First-principles data

Within SG4, the (11-20) facet of BaAuSn (P-6m2) (7.3 Å slab) is found to have a density of states N(E) averaged over approximately E_F ± 0.2 eV of 0.674 states/eV per atom.

Within vdW-DF3-opt1, the (0 1 0) facet of ordered In0.5Ga0.5S (P2_1/m) (11.0 Å slab) is found to have a conduction band minimum below the vacuum level of 3.8 eV.

V_{O}^{×} in YSiO (R-3m) (pure-element reservoirs, 24-atom supercell) was studied in DFT-LDA (remark: doubtful: it includes the strain energy of another functional's geometry), where its formation energy E_f equals 7.0 eV.

Within DFT-LDA, the (1 1 0) facet of Sc2SiSe (Cmcm) (7.6 Å slab) is found to have a work function of 3.1 eV.

Within r²SCAN, the (110) surface of CoPt2Ni (P4/mmm) (3.8 Å film) is found to have a surface energy of 2.2 J/m^2.

A neutral Sc-on-Ni antisite in MgScNi4 (F-43m) (24-atom cell, from the pure elements) was studied in SCAN+rVV10 (remark: doubtful: it includes the strain energy of another functional's geometry), where its formation energy E_f equals 0.8 eV.

Cl_{S} (next to 3 Sn) in ZrSn3S4Se4 (C2/m) (1 out of 8) was studied in HSE, where its ΔE_sub equals -0.6 eV.

Hf_{Ca} (next to 6 Ba and 6 Ca) in Ba2Ca7 (P-31m) (doped with 14.3% hafnium) was studied in HSE, where its density of states N(E) averaged over approximately E_F ± 0.4 eV equals 1.124 states/eV per atom.

The (1 1 0) facet of Ag4Zn (C2/m) (10.2 Å slab) was studied in r2SCAN+SOC, where its work function equals 4.1 eV.

A 2D sheet of HfPt2S6 (R-3) (1-layer-thick film) was studied in rVV10, where its VBM depth below vacuum equals 6.4 eV.

The (1 0 0) facet of rubidium copper trichloride (RbCuCl3) (I4/mmm) (6.8 Å slab) was studied in GGA-PBEsol, where its conduction band minimum below the vacuum level equals 5.8 eV.

Within GGA-PBEsol, the (001) surface of NiV2S4 (C2/m) (5.2 Å film) is found to have a density of states N(E) averaged over approximately E_F ± 0.2 eV of 0.808 states/eV per atom.

The (101) surface of Sr2Cu6As5 (I4/mmm) (4.1 Å film) was studied in GGA-PBEsol, where its work function equals 3.8 eV.

Within PET-MAD-S 1.6 (machine-learned potential), the (11-20) facet of VGaO2 (R-3m) (8.3 Å slab) is found to have a surface energy of 1.4 J/m^2.

Within PET-OMat-S (machine-learned potential), Lu substituting for Ti in ramsdellite TiO2 (Pnma) (1 in 8) is found to have a ΔE_sub of 0.6 eV.

Within r²SCAN, trimanganese dinitride (Mn3N2) (R-3c) is found to have a V/N of 10 A^3/atom.

BaZnSn2 (C2/c) was studied in MVS (remark: doubtful), where its density of states N(E) averaged over approximately E_F ± 0.4 eV equals 0.232 states/eV per atom.

KLiZnO2 (C2/m) was studied in r²SCAN, where its formation enthalpy equals -1.7 eV per atom.

Within mBEEF, Ca2In8Ga (P4/mmm) is found to have a density of states N(E) averaged over approximately E_F ± 0.4 eV of 0.437 states/eV per atom.

V_{Pd}^{×} (site 2 of 4) in Pd9Cu2Bi (P4/mmm) (pure-element reservoirs, 24-atom supercell) was studied in GGA-PBEsol, where its formation energy E_f equals 1.3 eV.

Within MACE-MPA-0 (machine-learned potential), ordered ZnS0.6Se0.4 (Immm) is found to have a V/N of 18 A^3/atom.

Within r2SCAN+rVV10, the (1 0 0) facet of SrCo2Ga5 (Immm) (9.9 Å slab) is found to have a density of states N(E) averaged over approximately E_F ± 0.2 eV of 0.648 states/eV per atom.

Within DFT-LDA, Au_{Co} in CoPd3Si4 (Pm) (1 out of 4) is found to have a density of states N(E) averaged over approximately E_F ± 0.4 eV of 0.288 states/eV per atom.

Within MACE-MPA-0 (machine-learned potential), D022 MoNi3 (I4/mmm) is found to have a V/N of 12 A^3/atom. When MoNi3 (Pmmn) is measured, the volume is 11.90 Å³/atom (diffraction).